Simulation summary

Calculations on hexagonal Ba2H3NO6 (P-62m) with DFT-PBEsol yield a heat of formation of -1.66 eV/atom. Calculations on monoclinic Al2InGa3P6 (Cm) with DFT-r2SCAN yield an average volume per atom of 21.5 Å³ per atom. Calculations on a (001) slab of low-temperature covellite (copper(II) sulphide) (d_slab = 21.9 Å) with DFT-PBE yield an average nearest-neighbor distance ⟨d_NN⟩ of 2.213 angstrom, a film thickness (nucleus to nucleus) of 19.13 angstrom and a minimum atomic pair distance r_min of 2.125 angstrom. Calculations on a 2D form of Sn5GeS3Se3 with DFT-PBE (remark: doubtful) yield an IP of 4.67 eV. Calculations on TiSnSe4O12 (P-1) with DFT-PBEsol yield a mean nearest-neighbour (NN) distance of tin for a coordination number of 6 of 2.067 angstrom. Calculations on the (111) surface of vacancy-ordered double perovskite Cs2SnCl6 (Fm-3m) (6.2 Å film) with DFT-PBE yield a calculated direct gap E_g,dir of 2.819 eV. In experiments on bulk Cs2SnCl6 (cubic vacancy-ordered double perovskite, Fm-3m), the optical gap is 3.97 eV (powder, UV-visible reflectance/absorption). Calculations on a (10-10) slab of trigonal Sc2AlN3 (P-3m1) (d_slab = 8.1 Å) with DFT-PBEsol (remark: doubtful: it includes the strain energy of another functional's geometry) yield a specific surface energy of 3.14 J/m². With DFT-PBE, we obtain for tetragonal Ba4Zr2SnPbO12 (I4/mmm) an effective mass of electrons of 0.25 m_0. Calculations on cubic GaB3P4 (P-43m) with DFT-PBEsol yield a mass per unit volume of 3.476 g cm⁻³, an average nearest-neighbor distance ⟨d_NN⟩ of 2.041 angstrom, a lattice constant a of 4.762 angstrom, a mean nearest-neighbour (NN) distance of boron for a coordination number of 4 of 2.017 angstrom and a mean nearest-neighbour (NN) distance of gallium for a coordination number of 4 of 2.211 angstrom. Calculations on a 2D form of monoclinic In2GaSe2S (Cm) (1-layer slab) with PBE+D3(BJ) yield an average nearest-neighbor distance ⟨d_NN⟩ of 2.526 angstrom, a distance between the outermost atomic planes of 5.451 angstrom, a lattice constant a of 3.883 angstrom and a unit-cell edge length b of 20.23 angstrom. With DFT-r2SCAN, we obtain for a neutral missing Ge atom (v(Ge)) in monoclinic ordered Si1.5Ge0.5C (P21) (24 atoms per supercell) an average outward displacement of the defect's nearest neighbors of -0.192 angstrom and a largest host-atom relaxation distance of 0.347 angstrom. Calculations on a Cd-on-Al substitution (Cd(Al)) in Cr2AlB2 MAB phase (1 out of 5) with revTPSS yield an electronic density of states near the Fermi level (within about 0.4 eV) of 0.597 states/eV per atom. Calculations on a (100) slab of tetragonal ordered Mg0.2Zn0.8S (I-4) (d_slab = 12.8 Å) with PBE0@PBE yield a calculated electronic band gap of 3.50 eV. Calculations on a (110) slab of zinc-blende indium mononitride (d_slab = 8.9 Å) with DFT-HSE06 yield an E_vac − E_CBM of 4.75 eV. Experimentally, InN (P63mc) has an electron affinity of 5.8 eV (approximate). With DFT (LDA), we obtain for the (001) surface of MnTe2 (Pa-3) (12.8 Å film) an electronic density of states near the Fermi level (within about 0.2 eV) of 0.602 states/eV per atom, a DOS spin polarization near E_F of 6.06 % and a maximum site-projected spin moment of 3.490 Bohr magnetons. With SCAN, we obtain for SnSi5 (P3m1) a calculated electronic band gap of 0.24 eV. Calculations on orthorhombic WTiO4 (Cmmm) with PET-OMAD-S (machine-learned potential) yield an average volume per atom of 10.7 Å³ per atom. With DFT-PBE, we obtain for a Cu-on-Zn substitution (Cu(Zn)) in monoclinic Be3ZnO3Se (Pm) (1 out of 4) (remark: doubtful: it includes the strain energy of another functional's geometry) an energy of substitution of 0.89 eV. With DFT-r2SCAN, we obtain for stannite Cu2CdSnS4 (I-42m) a calculated largest eigenvalue gap in the neighborhood of the Fermi level of 0.471 eV and a calculated E_gap (HOMO-LUMO) of 0.287 eV. Experiment gives Cu2CdSnS4 (I-42m) a band gap of 1.41 eV. Calculations on rhombohedral cesium hexafluoroniobate(V) (R-3) with PET-MAD-S 1.6 (machine-learned potential) yield an average volume per atom of 18.2 Å³ per atom. In experiments on CsNbF6 (R-3), the volume is 18.22 Å³/atom (diffraction). With DFT (LDA), we obtain for a (110) slab of chalcopyrite CGSe (I-42d) (d_slab = 6.0 Å) a calculated direct gap E_g,dir of 1.022 eV. When bulk CuGaSe2 (chalcopyrite, I-42d) is measured, the band gap is 1.68 eV. Calculations on cubic elemental lithium (Fm-3m) with PET-MAD-S 1.6 (machine-learned potential) yield an average volume per atom of 21.0 Å³ per atom. In the lab, it shows a volume of 21.35 Å³/atom (diffraction). With DFT-PBE, we obtain for the (11-20) surface of PdNiSi4 (R-3m) (3.9 Å film) an electronic density of states near the Fermi level (within about 0.2 eV) of 0.358 states/eV per atom. With DFT (LDA), we obtain for rock-salt zinc monoxide (Fm-3m) a polycrystalline longitudinal elastic wave velocity v_l of 6.953 km s⁻¹, a speed of sound (shear waves, polycrystal) of 3.624 km s⁻¹ and a Debye temperature Θ_D from the average sound velocity of 572.5 K. In the lab, ZnO (P63mc) shows a transverse speed of sound of 2.945 km/s (300 K). In the lab, ZnO (wurtzite, P63mc) shows a Debye temperature of 416 K (extrapolated to 0 K). In the lab, ZnO (zincite, P63mc) shows a longitudinal speed of sound of 6.4 km/s.